With MACE-MPA-0 (machine-learned potential), we obtain for tetragonal Cd2HfSnO6 (P4/m) (remark: without LO-TO splitting) a highest Γ-point phonon frequency of 718 cm-1.
With DFT-PBE, we obtain for hexagonal HfSi2C3 (P6_3mc) a formation energy of -0.09 eV atom⁻¹.
With DFT-PBEsol, we obtain for cubic cesium silver bismuth bromide (Fm-3m) (uniaxial strain ε = -1.5% along [111]) a harmonic mean of the directional hole effective masses of 0.345 m_e, an E_strain of 0.510 meV atom⁻¹ and an applied uniaxial stress (σ > 0 for tension) of -0.302 GPa.
With optB86b-vdW, we obtain for monoclinic CoPtNi2 (C2/m) (remark: doubtful: it includes the strain energy of another functional's geometry) a formation energy of -0.02 eV atom⁻¹.
With DFT (r2SCAN), we obtain for orthorhombic MgZn3O4 (Amm2) a calculated band gap Eg of 1.70 eV. Experimentally, Mg0.25Zn0.75O (alloy, wurtzite, P63mc) has a band gap of 3.8 eV (film, 300 K, optical absorption).
Calculations on tetragonal SrSc2PbO6 (P4/mmm) with MACE-MPA-0 (machine-learned potential) yield a formation energy of -2.53 eV atom⁻¹.
Calculations on trigonal K2NaCl3 (P-3m1) with DFT-PBE (remark: without LO-TO splitting) yield a highest Γ-point phonon frequency of 197 cm-1.
Calculations on tetragonal Hf3Nb2O10 (I4/mmm) (+1.2% equibiaxial strain in (001)) with DFT-PBEsol (remark: doubtful: the average over energy may be far from the value at the Fermi level itself, and can even change the other way) yield an electronic DOS in a window of about ±0.4 eV centered on the Fermi energy of 0.521 states/eV per atom.